Q: What does GGA-PBEsol give for γ-Ge$_{3}$N$_{4}$ in Fd$\bar{3}$m, no. 227 (uniaxial strain ∥ [001]: -1.5%)?
A: The volume is 10 Å³/atom.

Task: estimate the SevenNet-0+D3(BJ) (machine-learned potential) result for Mg$_{2}$Zn$_{5}$STe$_{6}$ in R3m, no. 160.
Answer: volume 28 Å³/atom

Task: estimate the GGA-PBE result for cubic LaAlO$_{3}$ in Pm$\bar{3}$m, no. 221 (uniaxial strain ∥ [111]: +0.8%).
Answer: volume 11 Å³/atom
In experiments on unstrained LaAlO3 (Pm-3m), the volume is 11.08 Å³/atom (diffraction).

Q: What does rigid-ion Morse (force field) give for Ti$_{3}$SiO$_{8}$ in C2/m, no. 12 (-0.8% isotropic strain within the (001) plane)?
A: The volume is 10 Å³/atom.

Task: estimate the DFT-LDA result for rocksalt HfC in Fm$\bar{3}$m, no. 225.
Answer: volume 12 Å³/atom

Task: estimate the GGA-PBEsol result for CdHgS$_{2}$ in P3m1, no. 156.
Answer: volume 25 Å³/atom

Task: estimate the GGA-PBEsol result for Al$_{3}$AsSb$_{2}$ in P3m1, no. 156.
Answer: volume 27 Å³/atom

Task: estimate the PBEsol+D3(BJ) result for 3C-SiC in F$\bar{4}$3m, no. 216.
Answer: volume 10 Å³/atom
In the lab, it shows a volume of 10.35 Å³/atom (diffraction).

Task: estimate the GGA-PBEsol result for Cu$_{4}$In$_{3}$AlO$_{8}$ in P2/m, no. 10 (uniaxial strain ∥ [001]: -1%).
Answer: volume 13 Å³/atom

Task: estimate the PBE+D3(BJ) result for MoReS$_{4}$ in Pmma, no. 51 (uniaxial strain ∥ [010]: +3%).
Answer: volume 17 Å³/atom

Q: What does PBE+D3(BJ) give for In$_{2}$Ga$_{2}$SSe$_{3}$ in P3m1, no. 156 (uniaxial strain ∥ [1$\bar{1}$00]: +0.5%)?
A: The volume is 26 Å³/atom.

Task: estimate the SevenNet-0 (machine-learned potential) result for perovskite CsCaF$_{3}$.
Answer: volume 19 Å³/atom

Q: What does EAM (force field) give for FePt$_{2}$Ni in P$\bar{6}$m2, no. 187?
A: The volume is 12 Å³/atom.

Task: estimate the GGA-PBE result for Sc$_{2}$TaNbSe$_{6}$ in R3, no. 146 (at 2 GPa).
Answer: volume 22 Å³/atom

Q: What does GGA-PBEsol give for Ge$_{2}$N$_{2}$O in Cmc2$_{1}$, no. 36?
A: The volume is 14 Å³/atom.
Measurements on it find a volume of 13.68 Å³/atom (diffraction).

Q: What does GFN1-xTB (tight binding) give for InGa$_{3}$Al$_{2}$P$_{6}$ in P$\bar{4}$m2, no. 115?
A: The volume is 23 Å³/atom.

Task: estimate the PBE+D3 result for LuInO$_{3}$ in Pnma, no. 62.
Answer: volume 13 Å³/atom

Task: estimate the SevenNet-l3i5 (machine-learned potential) result for α-KBH$_{4}$ in F$\bar{4}$3m, no. 216 (uniaxial strain ∥ [110]: -2%).
Answer: volume 12 Å³/atom
Experiment gives unstrained KBH4 (P42/nmc) a volume of 12.01 Å³/atom (diffraction).

Task: estimate the GGA-PBEsol result for LaCuOSe in P4/nmm, no. 129 (-0.5% isotropic strain within the (110) plane).
Answer: volume 17 Å³/atom
When unstrained LaCuOSe (P4/nmm) is measured, the volume is 18.19 Å³/atom (diffraction).

Task: estimate the GGA-PBE result for MnNiAl$_{2}$ in P4/mmm, no. 123.
Answer: volume 13 Å³/atom

Task: estimate the PET-MAD-S 1.6+D3(BJ) (machine-learned potential) result for KCsClI in P4/mmm (at 0.5 GPa).
Answer: volume 44 Å³/atom

Q: What does LAK give for HfN in P6$_{3}$/mmc, no. 194 (uniaxial strain ∥ [0001]: +2.4%)?
A: The volume is 12 Å³/atom.
In the lab, unstrained HfN (Fm-3m) shows a volume of 11.53 Å³/atom (diffraction).

Q: What does GGA-PBE give for MgLaAlO$_{4}$ in I4mm, no. 107?
A: The volume is 12 Å³/atom.

Task: estimate the r²SCAN result for Al$_{3}$PAsSb in Imm2, no. 44.
Answer: volume 24 Å³/atom

Q: What does PET-OMat-S (machine-learned potential) give for Hf$_{3}$Ti$_{4}$N$_{7}$ in Immm, no. 71?
A: The volume is 11 Å³/atom.

Q: What does GGA-PBE give for PtPd$_{2}$NiSi$_{4}$ in Pm, no. 6 (+0.8% isotropic strain within the (100) plane)?
A: The volume is 15 Å³/atom.

Q: What does LAK give for rocksalt GeC in Fm$\bar{3}$m, no. 225 (-1.5% isotropic strain within the (001) plane)?
A: The volume is 10 Å³/atom.

Q: What does GGA-PBEsol give for YInGa$_{4}$Al$_{2}$N$_{8}$ in Pm, no. 6 (uniaxial strain ∥ [100]: +2.4%)?
A: The volume is 12 Å³/atom.

Task: estimate the PET-OMAD-S (machine-learned potential) result for GaAl$_{2}$N$_{2}$As in I$\bar{4}$m2, no. 119.
Answer: volume 14 Å³/atom

Task: estimate the rigid-ion Morse (force field) result for MnZrO$_{3}$ in R$\bar{3}$, no. 148.
Answer: volume 13 Å³/atom

Q: What does r²SCAN give for Ga$_{2}$AlSbAs$_{2}$ in I$\bar{4}$m2, no. 119?
A: The volume is 25 Å³/atom.

Q: What does GGA-PBEsol give for Al$_{5}$PAs$_{2}$Sb$_{2}$ in R3m, no. 160?
A: The volume is 25 Å³/atom.